Formula, Space group, Case, Method, Volume [Å³ per atom], measured
Sn₂Hf₂S₇Se, No. 156, -, PBE+D3(BJ), 22.4, -
NbWS2Se2, P3m1, -, PBE+D3(BJ), 19.2, -
delafossite CuInO2, R-3m, +0.75% biaxial strain in the (11-20) plane, PET-OMAD-S (machine-learned potential), 13.7, unstrained CuInO2 (R-3m): volume = 13.60 Å³/atom (diffraction)
Cd₈S₂Se₃Te₃, No. 6, -, GGA-PBE, 31.1, -
Cd2AsBr, P3m1, -, PBEsol+D3(BJ), 29.2, -
hexagonal close-packed Na, -, -, PET-MAD-S 1.6 (machine-learned potential), 37.8, "volume = 37.81 Å³/atom (5 K, diffraction)"
Cs₂SiF₆, No. 225, -, GGA-PBE, 20.7, volume = 19.52 Å³/atom (diffraction)
Cu₂BiSbS₄, No. 11, -, PBE+D3(BJ), 20.7, -
CuAgIn₅Sn, No. 99, -, GGA-PBEsol, 22.1, -
Ga₅AlP₆, No. 8, +4.5% isotropic strain within the (001) plane, GFN1-xTB (tight binding), 23.5, -
diamond-cubic Ge, -, -, DFT-LDA, 22.9, "volume = 22.64 Å³/atom (298 K, diffraction)"
cubic GeTe, -, -, r²SCAN, 26.6, volume = 27.16 Å³/atom (diffraction)
W₂CoNiSi₂, No. 166, -, SevenNet-l3i5 (machine-learned potential), 14.6, -
Mn₆InZnN₂, No. 123, -, DFT-LDA, 10.5, -
La2BiAlO6, R-3, -, SevenNet-l3i5 (machine-learned potential), 14.1, -
WVN₂, No. 164, -, GGA-PBEsol, 9.2, -
SnGe₂S₃, No. 139, -, PET-MAD-S 1.6 (machine-learned potential), 21.8, -
ordered Ta₀.₄Nb₀.₆C, No. 166, +0.5% isotropic strain within the (0001) plane, PET-OMat-S (machine-learned potential), 11.4, -
Co₄HfZrSi₄, No. 12, -, PET-OMAD-S (machine-learned potential), 13.1, -
SnGe₂, No. 58, -, GGA-PBE, 24.3, -
BeZnSe2, P3m1, -, GGA-PBEsol, 19.6, -
Pd₂Au, No. 194, under 6 GPa, SevenNet-l3i5 (machine-learned potential), 16.1, -
stannite Cu₂CdSnSe₄, -, -, GGA-PBE, 25.4, volume = 24.26 Å³/atom (diffraction)
CrCoSeTe, No. 156, -, GGA-PBEsol, 17.7, -